Computed values

Within HSE06, RhSCl (Pmmn, #59) is found to have a calculated band gap of 0.9 eV.
Al2NiSrSi (I4mm, #107) was studied in r2SCAN, where its net moment equals 0.0 μB per atom.
Hf2CaN3 (P-3m1, #164) was studied in r2SCAN+rVV10, where its energy of formation equals -1.9 eV per atom.
Within HSE06, PbGeF6 (R-3) is found to have a calculated band gap of 7.2 eV.
Within HSE06, CdBiO2Br (Cmcm, #63) is found to have a calculated least direct gap of 3.14 eV.
FeTh2Si3 (P6/mmm, #191) was studied in r2SCAN+rVV10, where its largest atomic moment equals 1.92 μB, its magnetisation equals 0.00 T, its size of the spin polarisation at Fermi level equals 0.0 % and its lead of parallel spins over the best other order equals -67 meV per magnetic atom.
In3Ca4Ge4 (C2/m, #12) was studied in r2SCAN, where its share of sunlight that a flat surface absorbs equals 46 %, its plasmonic quality −ε1/ε2 at 300 nm equals 0.66, its reflectance at 300 nm equals 59 %, its transmittance of daylight through a film 10 nm thick equals 20 % and its contrast of the reflectance between polarisations at 300 nm equals 9 points.
As measured, MgCl2 (R-3m) has a density of 2.4 g/cm³ and a cohesive energy of 3.54 eV per atom (heats of formation). Within r2SCAN+rVV10, α-MgCl2 is found to have a density of 2.38 g/cm³, an energy above competing phases of -1063 meV/atom and a cohesive energy of 3.71 eV/atom.
Zr2CBi2 (P-3m1, #164) was studied in r2SCAN+rVV10, where its density equals 9.01 g/cm³, its energy above competing phases equals -28 meV/atom, its cohesive energy equals 5.63 eV/atom and its states at Fermi level equals 0.33 per eV per atom.
Li2SiB2O6 (Fdd2, #43) was studied in r2SCAN, where its net moment equals 0.0 μB per atom.
Experiment gives Ag3O (P-31m) a volume of 15.16 Å³/atom (diffraction). Ag3O (P-3m1, #164) was studied in r2SCAN, where its volume equals 15 Å³ per atom.
NaCdS3C3N3 (P6_3/m, #176) was studied in HSE06, on the structure from r2SCAN, where its electronic permittivity in HSE06 equals 2.30.
Pt2LaSi (Cmcm, #63) was studied in r2SCAN, where its volume equals 20 Å³ per atom.
Within r2SCAN, LiMgHg2 (Fm-3m) is found to have a resistivity at 300 K of 9 μΩ cm.
Within LDA, ZrTe3 (P2_1/m, #11) is found to have a net moment of 0.0 μB per atom.
Within r2SCAN+rVV10, AcBaTe2F3 (P4mm, #99) is found to have a density of 6.51 g/cm³, an energy above competing phases of 222 meV/atom, a cohesive energy of 5.00 eV/atom and a states at Fermi level of 0.13 per eV per atom.
Within r2SCAN, ZnRh3MgLi (P-6, #174) is found to have a calculated band gap of 0.0 eV.
Within r2SCAN, PtMgNa (F-43m, #216) is found to have a volume of 22 Å³ per atom.
PbMg3O (Pm-3m, #221) was studied in r2SCAN+rVV10, where its volume equals 17 Å³ per atom.
ZnYNaSe3 (R3m, #160) was studied in r2SCAN+rVV10, where its density-of-states mass of the electrons equals 1.54 mₑ, its electron mass in the lightest direction equals 0.47 mₑ, its electron mass in the heaviest direction equals 1.21 mₑ, its electrons' distance to the next band at their edge equals 1.57 eV, its density-of-states mass of the holes equals 1.63 mₑ and its hole mass in the lightest direction equals 0.59 mₑ.
SrMg2N2 (P63/mmc) was studied in r2SCAN+rVV10, where its calculated band gap equals 2.2 eV.
AlGaYb (P-3m1, #164) was studied in phonons alone in PBEsol, at 300 K, where its mean free path of electrons at 300 K equals 19.1 nm.
Within PBEsol, MgZrHg6 (Fm-3m) is found to have a density of 13.00 g/cm³ and a states at Fermi level of 0.57 per eV per atom.
Within r2SCAN+rVV10, Be3TiN3 (P-6m2) is found to have an energy of formation of -1.4 eV per atom.